{"formula": "BH8O7Rb", "sg": "No. 2", "xc": "MACE-MPA-0+D3(BJ) (machine-learned potential)", "bulk modulus B [GPa]": 21}
{"formula": "NiO6Sr2Te", "sg": "No. 87", "case": "uniaxially strained by +1% along [001]", "xc": "r²SCAN+rVV10", "remark": "not the ground state", "highest spin moment of any atom [μB]": 1.671}
{"formula": "MgO4Ti2 spinel", "sg": "No. 227", "case": "(001) in-plane biaxial strain of -1%", "xc": "r2SCAN", "electronic density of states near the Fermi level (within about 0.4 eV) [states/eV per atom]": 0.434, "spin polarization ratio near the Fermi energy [%]": 75.37, "highest spin moment of any atom [μB]": 0.803, "strain energy [meV atom⁻¹]": 1.644, "⟨σ∥⟩ (tension positive) [GPa]": -2.303}
{"formula": "O2Si", "sg": "No. 1", "case": "(001) in-plane biaxial strain of -2%", "experiment": "unstrained O2Si (P1): volume = 14.74 Å³/atom (diffraction)", "xc": "PBEsol", "cell volume per atom [Å³/atom]": 16.9}
{"formula": "beta-GaS", "sg": "P63/mmc", "case": "-2.25% biaxial strain in the (0001) plane, other dimensions held", "xc": "MACE-MPA-0+D3(BJ) (machine-learned potential)", "lowest ω_opt(Γ) (< 0 if imaginary) [cm^-1]": 24.37}
{"formula": "Se4TaW", "case": "2D slab, in-plane uniaxial ε = +0.5%, ⊥ shortest lattice translation", "xc": "PBE", "lattice parameter along the a axis [Å]": 3.402, "b [Å]": 5.932, "⟨dNN⟩ [Å]": 2.570, "out-of-plane distance between the outermost atoms [Å]": 3.382, "shortest bond length from Ta to its first coordination sphere [Å]": 2.589, "longest center-to-vertex distance in the Ta coordination polyhedron [Å]": 2.616}
{"formula": "β-AlPt", "xc": "PBE", "cell volume per atom [Å³/atom]": 14.7}
{"formula": "Ba2ScTaO6", "sg": "Amm2", "case": "+0.5% uniaxial strain along [010]", "xc": "PBE", "remark": "doubtful", "hole effective mass mh* harmonically averaged over directions [m_e]": 1.624}
{"formula": "KLaO6Ti2", "sg": "No. 38", "case": "under uniaxial strain of +2% in the [001] direction, other dimensions fixed", "xc": "PBE", "static dielectric constant ε0": 153.4}
{"formula": "ordered CdBiS2I0.5Br0.5", "sg": "No. 8", "case": "(001) in-plane biaxial strain of +2.4%", "xc": "optB88-vdW", "hole effective mass mh* harmonically averaged over directions [m_e]": 1.247}
{"formula": "rhombohedral Bi", "xc": "PBEsol", "remark": "doubtful: it includes the strain energy of another functional's geometry", "energy per atom referenced to the C2/m structure [meV atom⁻¹]": -19.62}
{"formula": "Al2GaSb3", "sg": "No. 8", "case": "Imm2-ordered", "xc": "mBJ", "calculated band-gap energy [eV]": 1.39}